{"formula": "Sc4PdPt2Ga intermetallic", "sg": "R-3m", "xc": "MACE-MPA-0 (machine-learned potential)", "remark": "without LO-TO splitting", "highest-frequency Γ mode without LO–TO splitting [cm^-1]": 215}
{"formula": "In4GaAs3Sb2", "sg": "Imm2", "xc": "PET-OMat-S (machine-learned potential)", "remark": "without LO-TO splitting", "highest-frequency Γ mode without LO–TO splitting [cm^-1]": 160}
{"formula": "Bi2InGaC2O2", "sg": "P3m1", "xc": "r2SCAN", "remark": "without LO-TO splitting", "highest-frequency Γ mode without LO–TO splitting [cm^-1]": 599}
{"formula": "V5Ge", "sg": "Cmmm", "xc": "PET-OMat-S (machine-learned potential)", "remark": "without LO-TO splitting", "highest-frequency Γ mode without LO–TO splitting [cm^-1]": 313}
{"formula": "hcp Lu", "case": "uniaxial strain ∥ [11-20]: +1.5%", "xc": "vdW-DF2", "remark": "without LO-TO splitting", "highest-frequency Γ mode without LO–TO splitting [cm^-1]": 117}
{"formula": "Y3Ag4Al2", "sg": "C2/m", "xc": "LDA", "remark": "without LO-TO splitting", "highest-frequency Γ mode without LO–TO splitting [cm^-1]": 302}
{"formula": "cubic ScN", "xc": "r2SCAN", "remark": "without LO-TO splitting", "highest-frequency Γ mode without LO–TO splitting [cm^-1]": 306, "expt.": "ScN (Fm-3m): highest zone-centre phonon 340.7 cm⁻¹ (film, spectroscopic ellipsometry)"}
{"formula": "Pd2CuGa intermetallic", "sg": "P4/mmm", "xc": "PBEsol", "remark": "without LO-TO splitting", "highest-frequency Γ mode without LO–TO splitting [cm^-1]": 232}
{"formula": "C5H10CdN4O4S2", "sg": "P212121", "case": "at a pressure of 4 GPa", "xc": "CHGNet 0.3.0+D3(BJ) (machine-learned potential)", "remark": "without LO-TO splitting", "highest-frequency Γ mode without LO–TO splitting [cm^-1]": 3325}
{"formula": "V5RuGe2", "sg": "P-4m2", "xc": "PBEsol", "remark": "without LO-TO splitting", "highest-frequency Γ mode without LO–TO splitting [cm^-1]": 319}
{"formula": "magnesium chloride MgCl2", "case": "2D form, strained +0.5% along both in-plane axes", "xc": "HSE12s", "remark": "without LO-TO splitting", "highest-frequency Γ mode without LO–TO splitting [cm^-1]": 398}
{"formula": "cadmium mercury telluride Cd5Hg2Te7", "sg": "R3m", "xc": "Stillinger-Weber (force field)", "remark": "without LO-TO splitting", "highest-frequency Γ mode without LO–TO splitting [cm^-1]": 203}
{"formula": "CuSbTe3", "sg": "Cmc21", "xc": "MACE-MPA-0 (machine-learned potential)", "remark": "without LO-TO splitting", "highest-frequency Γ mode without LO–TO splitting [cm^-1]": 164}
{"formula": "C2H2N2S2", "sg": "Pbca", "xc": "HSE06+D3(BJ)", "remark": "without LO-TO splitting", "highest-frequency Γ mode without LO–TO splitting [cm^-1]": 3214}
{"formula": "SrSnSe2", "sg": "Cm", "xc": "MACE-MPA-0 (machine-learned potential)", "remark": "without LO-TO splitting", "highest-frequency Γ mode without LO–TO splitting [cm^-1]": 145}
{"formula": "lanthanum zinc silicide La3Zn4Si2", "sg": "P-62m", "xc": "PBEsol", "remark": "without LO-TO splitting", "highest-frequency Γ mode without LO–TO splitting [cm^-1]": 290}
{"formula": "CuAl3As2Se2", "sg": "P-4m2", "xc": "PBEsol", "remark": "without LO-TO splitting", "highest-frequency Γ mode without LO–TO splitting [cm^-1]": 393}
{"formula": "Sc4FeSeS2", "sg": "P2/m", "xc": "SevenNet-l3i5 (machine-learned potential)", "remark": "without LO-TO splitting", "highest-frequency Γ mode without LO–TO splitting [cm^-1]": 307}
{"formula": "C6H8N2O2", "sg": "P21/c", "case": "at a pressure of 4.5 GPa", "xc": "HSE06+D3(BJ)", "remark": "without LO-TO splitting", "highest-frequency Γ mode without LO–TO splitting [cm^-1]": 3243}
{"formula": "RbVN2", "sg": "Fd-3m", "xc": "PBEsol", "remark": "without LO-TO splitting", "highest-frequency Γ mode without LO–TO splitting [cm^-1]": 1071}
{"formula": "CsCl-type RuGa", "case": "(001) biaxial strain, ε∥ = +1.5%, ε⊥ = 0", "xc": "r2SCAN", "remark": "without LO-TO splitting", "highest-frequency Γ mode without LO–TO splitting [cm^-1]": 202}
{"formula": "Ga3NBi2", "sg": "P4/mmm", "xc": "PET-OMAD-S (machine-learned potential)", "remark": "without LO-TO splitting", "highest-frequency Γ mode without LO–TO splitting [cm^-1]": 236}
{"formula": "tungsten molybdenum oxide W3MoO12", "sg": "Pmmm", "xc": "PET-MAD-S 1.6 (machine-learned potential)", "remark": "without LO-TO splitting", "highest-frequency Γ mode without LO–TO splitting [cm^-1]": 966}
{"formula": "uranium tungsten nitride UWN4", "sg": "P4/mmm", "case": "(001) biaxial strain, ε∥ = +1.5%, ε⊥ = 0", "xc": "r2SCAN", "remark": "without LO-TO splitting", "highest-frequency Γ mode without LO–TO splitting [cm^-1]": 730}
{"formula": "C16H8Br2As2O2", "sg": "P21/c", "xc": "rVV10", "remark": "doubtful: the cells may differ in a second way, such as a distortion that only some of them made, so their differences needn't come from the stated change; without LO-TO splitting", "highest-frequency Γ mode without LO–TO splitting [cm^-1]": 3454}
{"formula": "CsK4LiBi2 intermetallic", "sg": "P3m1", "xc": "MACE-MPA-0 (machine-learned potential)", "remark": "without LO-TO splitting", "highest-frequency Γ mode without LO–TO splitting [cm^-1]": 277}
{"formula": "zinc tin selenide Zn3SnSe4", "sg": "I-42m", "xc": "PET-OMat-S (machine-learned potential)", "remark": "without LO-TO splitting", "highest-frequency Γ mode without LO–TO splitting [cm^-1]": 199}
{"formula": "AgZnSbO4", "sg": "I-4", "xc": "SevenNet-0 (machine-learned potential)", "remark": "without LO-TO splitting", "highest-frequency Γ mode without LO–TO splitting [cm^-1]": 698}
{"formula": "NiAl5 intermetallic", "sg": "P-3m1", "xc": "EAM (force field)", "remark": "without LO-TO splitting", "highest-frequency Γ mode without LO–TO splitting [cm^-1]": 300}
{"formula": "MoCo4Ga3 intermetallic", "sg": "P4/mmm", "xc": "PBEsol", "remark": "without LO-TO splitting", "highest-frequency Γ mode without LO–TO splitting [cm^-1]": 270}
{"formula": "SbAl2B2As5", "sg": "R3m", "xc": "PET-OMat-S (machine-learned potential)", "remark": "without LO-TO splitting", "highest-frequency Γ mode without LO–TO splitting [cm^-1]": 610}
{"formula": "hafnium tin zirconium sulfide HfSn2ZrS8", "sg": "C2/m", "xc": "PET-OMAD-S (machine-learned potential)", "remark": "without LO-TO splitting", "highest-frequency Γ mode without LO–TO splitting [cm^-1]": 325}